First-principles data

Formula  Space group  System  Functional  Remark  Result  experimental value
Co7Si  Fm-3m  -  PBEsol+DMFT at 600 K with a fixed double counting, paramagnetic  -  paramagnetic DMFT band gap 0.0 eV; effective mass enhancement from dynamical mean-field theory 1.88; DMFT electronic specific heat coefficient per formula unit 69.5 mJ/(mol K²); largest unscreened (instantaneous) local moment along one axis within DMFT 1.62 μ_B; largest long-lived local moment along one axis in paramagnetic DMFT 0.72 μ_B  -
ScAsTe  Pnma  -  r2SCAN+D4  -  total magnetic moment per atom 0.00 Bohr magnetons per atom  -
AgMgF3  R-3c  -  AFQMC on cohesion (with the RPA's size correction)  -  cohesive energy from auxiliary-field quantum Monte Carlo 4.192 eV per atom; correlation share of E_coh 27 %  -
cobalt dioxide (CoO2)  C2/m  -  r2SCAN+U  -  mean atomic volume 10.5 Å³ per atom  CoO2 (Cm): volume 10.12 Å³/atom (diffraction)
TiGa2  I41/amd  -  PBEsol+DMFT at 600 K with a fixed double counting  -  percentage of magnetic-ion-derived states at the poorer edge of the DMFT gap Eg, reported as 0 if Eg is zero or set by a wide band 0.00 %  -
Co2MnSn  Fm-3m  -  DFT-r2SCAN  -  G-modulus 92 GPa; Young's modulus of elasticity 235 GPa  -
Mn4Al11  P-1  -  DFT-PBEsol  -  ΔHf -0.26 eV per atom  formation enthalpy -318.1 kJ/mol
Na2MgGeTe4  I-42m  -  DFT-r2SCAN  -  total magnetic moment per atom 0.00 Bohr magnetons per atom  -
monocalcium aluminate (CaAl2O4)  P21  -  the RPA on formation and cohesion (on r2SCAN's orbitals)  -  formation energy in the random phase approximation -3.38 eV per atom; cohesive energy E_coh from ACFDT-RPA 5.92 eV per atom  CaAl2O4 (amorphous): formation enthalpy -550 kcal/mol
Zr3Se4  Cmmm  -  DFT-r2SCAN  -  density 6.24 g/cm^3; ΔE vs. competing phases 89 meV per atom; energy of cohesion 5.37 eV per atom; electronic density of states at the Fermi level N(EF) 0.56 per eV per atom  -
NaLi8NSe3  Pm-3m  -  DFT-HSE06  -  calculated band-gap energy 3.18 eV  -
Mn4Co3  R-3  (21-31) slab  DFT-r2SCAN  -  surface energy per unit area 2.21 J/m2  -
Cd2SbAs2Cl  C2/c  temperature: 300  PET-OMAD, anharmonic (SCPH), on a structure that the potential relaxed and DFT didn't  -  lowest static mode wavenumber in the superlattice at 300 K from SCPH using a machine-learned force field 19 cm⁻¹; static ω of the softest cell-doubling phonon (T = 300 K, SCPH, ML potential) 19 cm⁻¹; lattice anharmonicity σ for thermal plus zero-point displacements at 300 K by SCPH with a machine-learning force field 0.26; vibrational free energy F_vib at T = 300 K (SCPH, ML potential) -52.0 meV per atom; dynamical stabilization temperature (SCPH, machine-learned potential) 0.0 K; degree of anharmonicity σ at 300 K from SCPH with a machine-learning interatomic potential, neglecting zero-point vibrations 0.26  -
CaNi12B6  R-3m  -  r2SCAN, Reuss's bound at 300 K  -  r2SCAN Reuss-averaged bulk modulus at 300 K 183.5 GPa  -
VFeCo4Ga2  R-3m  -  DFT-r2SCAN  -  density 8.58 g/cm^3; ΔE vs. competing phases 7 meV per atom; energy of cohesion 4.52 eV per atom; electronic density of states at the Fermi level N(EF) 0.25 per eV per atom  -
LiSc3Ga4  I4/mmm  -  DFT-r2SCAN  -  density 4.87 g/cm^3; ΔE vs. competing phases 51 meV per atom; energy of cohesion 3.68 eV per atom; electronic density of states at the Fermi level N(EF) 0.52 per eV per atom  -
Ti3CO  C2/c  -  DFT-r2SCAN  -  bulk elastic modulus 187 GPa  -
LiHf2H6  Immm  -  DFT-r2SCAN  -  ΔHf -0.50 eV per atom  -
Ba4Ta4O11  P4/mmm  (110) slab  DFT-r2SCAN  -  surface energy per unit area 1.20 J/m2  -
cubic strontium fluoride  Fm-3m  -  the relaxation of a second structure type (r2SCAN)  -  change in DFT band gap on going to the rutile structure -0.56 eV; volume change on transformation to the rutile structure 20.0 %  -
GdNiSi2  Cmcm  (001) surface  DFT-r2SCAN  -  work function φ 4.07 eV  -
VMnB3  Cmcm  (010) slab  DFT-r2SCAN  -  surface energy per unit area 2.38 J/m2  -
MnPt4  Cmmm  (010) slab  DFT-r2SCAN  -  surface energy per unit area 1.86 J/m2  -
copper metasilicate (CuSiO3)  Pmma  -  DFT (HSE06)  -  energy gap Eg of the HSE06 starting point for one-shot GW 4.15 eV  -
As2TeSe2  C2/m  -  r2SCAN+rVV10  -  mean atomic volume 26.1 Å³ per atom  -
SrMg2Ga2N4  Cm  -  DFT-r2SCAN  -  mean atomic volume 12.8 Å³ per atom  -
Mn2RuSi  F-43m  -  DFT-r2SCAN  -  density 7.81 g/cm^3; ΔE vs. competing phases 58 meV per atom; energy of cohesion 4.72 eV per atom; electronic density of states at the Fermi level N(EF) 0.56 per eV per atom  -
AsPO4  Pnma  (100) slab  r2SCAN+rVV10  -  surface energy per unit area 0.53 J/m2  -
AgCoF5  C2/c  -  DFT-HSE06  -  ΔHf -1.80 eV per atom  -
In3CrO6  R-3  (21-31) surface  DFT-r2SCAN  may be polar  surface energy per unit area 1.38 J/m2  -
La2Rh6B  Fm-3m  -  DFT-PBEsol  -  density 10.63 g/cm^3; ΔE vs. competing phases 32 meV per atom; electronic density of states at the Fermi level N(EF) 0.79 per eV per atom  -
Mg2Cd3TeS4  Cmc21  -  DFT-HSE06  -  calculated band-gap energy 2.51 eV  -